First-principles data

HSE06+D3 gives 4H-stannic selenide an electron effective mass m* of 0.32 mₑ. In the lab, SnSe2 (trigonal, P-3m1) shows an electron mass of 2.9 m_e (density-of-states). DFT-LDA gives Ta2WTi (P4/mmm) a near-Fermi-level density of states (DOS, window half-width ≈ 0.4 eV) of 1.361 states/eV per atom. HSE06 hybrid DFT gives cobalt distannide (I4/mcm) a near-Fermi-level density of states (DOS, window half-width ≈ 0.4 eV) of 0.313 states/eV per atom. mTASK predicts that AgInSeS (Pm) (1:1 superlattice) has a near-Fermi-level density of states (DOS, window half-width ≈ 0.4 eV) of 0.110 states/eV per atom. PET-OMat-S (machine-learned potential) gives TaTiNb4Mo6 (Cmmm) (1:1 superlattice) an E_f of -0.10 eV per atom. TASK predicts that Pt2Co (I4/mmm) has a magnetization M of 0.98 μB per atom. r2SCAN meta-GGA predicts that Rb2CuAuC4 (P4/mmm) (2:2 superlattice) has a calculated bandgap energy of 2.04 eV. rev-vdW-DF2 gives ZrI2Cl (Ama2) a calculated bandgap energy of 0.00 eV. DFT (PBEsol) gives Cr2Co2SiGe (P-6m2) (3:3 superlattice) a mean atomic volume of 11.5 Å3/atom. HSE06 hybrid DFT predicts that MoWGe4 (Cmmm) (1:1 superlattice) has a near-Fermi-level density of states (DOS, window half-width ≈ 0.4 eV) of 0.124 states/eV per atom. HSE06 hybrid DFT gives Hf3Zr3Ge2N (P31m) (1:1 superlattice) a mean atomic volume of 20.1 Å3/atom. DFT (PBEsol) gives Fe4InGa (P-3m1) (1 + 1 superlattice) a bulk modulus B_0 of 159 GPa. PET-OMat-S (machine-learned potential) predicts that YScAu2Cd2 (P4/mmm) (1 + 1 superlattice) has a bulk modulus B_0 of 78 GPa. SevenNet-0 (machine-learned potential) gives InAlSb2 (P63mc) an E_f of -0.05 eV per atom. DFT (PBEsol) gives Pb3SnTe4 (C2/m) a mean atomic volume of 32.9 Å3/atom. HSE06+D3(BJ) gives NbSe2 (R-3m) a calculated bandgap energy of 0.00 eV. When NbSe2 (2H, P63/mmc) is measured, the band gap is 0 eV (a metal, no gap). r2SCAN meta-GGA gives ZrVPt4Ga2 (P-3m1) (2:2 superlattice) a Debye temperature from elastic constants of 251.5 K. DFT-LDA gives Al2SbAs (P-6m2) (1:1 superlattice) a calculated bandgap energy of 0.00 eV. rev-vdW-DF2 predicts that NbSeSH (R3m) (1:1 superlattice) has an E_f of -0.92 eV per atom. r2SCAN meta-GGA gives USbSe (P4/nmm) a mean atomic volume of 26.4 Å3/atom. When it is measured, the volume is 25.20 Å³/atom (diffraction). PET-MAD-S 1.6 (machine-learned potential) predicts that SrMg2Cu (Cmcm) has a bulk modulus B_0 of 32 GPa. r2SCAN meta-GGA predicts that Zn4S2TeSe (P2221) (2 + 2 superlattice) has a direction-averaged hole mass m_h (harmonic mean) of 0.355 mₑ. MACE-MPA-0 (machine-learned potential) gives WV4Al (F-43m) a bulk modulus B_0 of 190 GPa. OFR2 predicts that HfPdNiGa (F-43m) has a near-Fermi-level density of states (DOS, window half-width ≈ 0.4 eV) of 0.586 states/eV per atom.